Within HSE06, tetragonal CdAs$_2$ [I4$_1$22, tetragonal] is found to have a calculated minimum direct band gap of 1.501 eV.
tetragonal CsRbK$_4$Te$_2$H$_2$ [I4/mmm, tetragonal] (uniaxially strained by -3% along [110]) was studied in AM05, where its calculated minimum direct band gap equals 2.295 eV.
CsBiTe2 [R3m] was studied in M05, where its calculated minimum direct band gap equals 2.966 eV.
monoclinic HfSn$_2$PtS$_8$ [C2/m, monoclinic] (ε$_{biax}$ = +3% in the (100) plane) was studied in PBEsol, where its calculated minimum direct band gap equals 0.865 eV.
Mg3NAs [Pm-3m] (on the lattice of Mg3NSb) was studied in DD-r2SCANH, where its calculated minimum direct band gap equals 1.858 eV.
trigonal ordered Hf$_{0.75}$Zr$_{0.25}$Se$_2$ [P$\bar{3}$m1, trigonal] was studied in r2SCAN, where its calculated minimum direct band gap equals 1.397 eV.
monoclinic CuZnGaSe$_3$ [Cm, monoclinic] was studied in HSE06, where its calculated minimum direct band gap equals 1.199 eV.
rhombohedral LiRhS$_2$ [R$\bar{3}$m, rhombohedral] was studied in mTASK, where its calculated minimum direct band gap equals 1.760 eV.
Within GW (G0W0 from r2SCAN), rhombohedral ordered AlP$_{0.5}$Sb$_{0.5}$ [R3m, rhombohedral] (external pressure of 4 GPa) is found to have a calculated minimum direct band gap of 1.429 eV.
Within vdW-DF-cx, orthorhombic YScInN$_3$ [Imm2, orthorhombic] is found to have a calculated minimum direct band gap of 1.522 eV.
Within AM05, orthorhombic K$_2$BaCdBiSb [I2$_1$2$_1$2$_1$, orthorhombic] (remark: doubtful: the gap is so narrow that the bands may be crossed or inverted) is found to have a calculated minimum direct band gap of 0.328 eV.
Within r2SCAN50, monoclinic Ba$_2$Ag$_5$LaSe$_5$S [Cm, monoclinic] (ε$_{biax}$ = +1% in the (010) plane) is found to have a calculated minimum direct band gap of 4.545 eV.
γ-GaSe ([11$\bar{2}$0], [1$\bar{1}$00] shear strain component = +3%) was studied in HSE06+D3, where its calculated minimum direct band gap equals 1.891 eV, its strain energy equals 2.249 meV per atom and its τ$_{shear}$ equals 1.148 GPa. When unstrained GaSe (R3m) is measured, the band gap is 2.0 eV.
Within r2SCAN, trigonal BaSr$_2$Te$_3$ [P$\bar{3}$m1, trigonal] is found to have a calculated minimum direct band gap of 2.647 eV.
Within DD-RSH-CAM, monoclinic CaC$_2$N$_2$Se$_2$ [C2/c, monoclinic] is found to have a calculated minimum direct band gap of 5.324 eV.
rhombohedral Li$_2$MgC$_2$O$_6$ [R$\bar{3}$m, rhombohedral] was studied in HSE06, where its calculated minimum direct band gap equals 5.325 eV.